Crystal	Space group	experiment	Functional	Bulk modulus [GPa]
magnesium ruthenium oxide MgRuO4	I41md, no. 109	-	DFT-r2SCAN	168
tantalum osmium carbide TaOsC	P3, no. 143	-	DFT-r2SCAN	359
AgZrNS	Pmmn, no. 59	-	DFT-r2SCAN	108
ScFeRu2 intermetallic	Fm-3m, no. 225	-	DFT-r2SCAN	185
rubidium lead chloride RbPbCl3	Cmcm, no. 63	-	r2SCAN+rVV10	24
cesium yttrium bismuth selenide Cs3YBi2Se6	C2/m, no. 12	-	r2SCAN+rVV10	38
silver mercury indium telluride AgHg2InTe4	Pmn21, no. 31	-	r2SCAN+rVV10	43
LiYCo2Al2 intermetallic	Imm2, no. 44	-	DFT-r2SCAN	87
Rh3PtIn2Sb2	Pm	-	r2SCAN+rVV10	123
HoMn12 intermetallic	I-4m2, no. 119	-	DFT-r2SCAN	67
vanadium chromium gallium nitride V3CrGa2N2	P3m1, no. 156	-	DFT-r2SCAN	161
calcium iron oxide Ca2Fe3O7	P21, no. 4	-	DFT-r2SCAN	91
V3O5	P21/c	V3O5 (phase not stated): bulk modulus = 269 GPa (single crystal, isothermal, linear P-V fit to 5.5 GPa, static compression)	r2SCAN+U	194
V3Mn2Co	P-3m1	-	DFT-r2SCAN	135
Cu2AuSn intermetallic	Pmmn, no. 59	-	DFT-r2SCAN	114
hafnium manganese boride HfMnB4	P6/mmm, no. 191	-	DFT-r2SCAN	228
Mn2Cu2ZnAl intermetallic	C2/m, no. 12	-	DFT-r2SCAN	110
Zr2TaSe	P4/nmm	-	DFT-r2SCAN	57
RaTl2GePo4	P-421c	-	DFT-r2SCAN	21
L10 CrPt	-	-	DFT-r2SCAN	197
potassium copper cobalt sulfide K2Cu4Co2S5	I4/mmm, no. 139	-	DFT-PBEsol	56
ScMo(BO3)2	C2/c, no. 15	-	DFT-r2SCAN	187
ordered Ta0.6Nb0.4Ir3	R-3m, no. 166	-	DFT-r2SCAN	347
C40 VSi2	-	bulk modulus = 167.2 GPa (single crystal, Hill average of measured single-crystal elastic constants)	DFT-r2SCAN	188
Mg3TeS2	Cmc21	-	r2SCAN+rVV10	52
manganese aluminum carbide Mn3AlC2	P63/mmc, no. 194	-	DFT-r2SCAN	178
zinc iron oxide ZnFe5O8	F-43m, no. 216	-	r2SCAN+U	181
Ti6Nb3Mn12AlSn2	P-3m1, no. 164	-	DFT-r2SCAN	74
ZrMnFe intermetallic	Cmcm, no. 63	-	DFT-r2SCAN	105
tantalum oxide Ta2O3	R-3, no. 148	-	DFT-r2SCAN	164
MgFe2Ir4Al	P4/mmm	-	DFT-r2SCAN	232
CdInBiTe	P2/m	-	r2SCAN+rVV10	27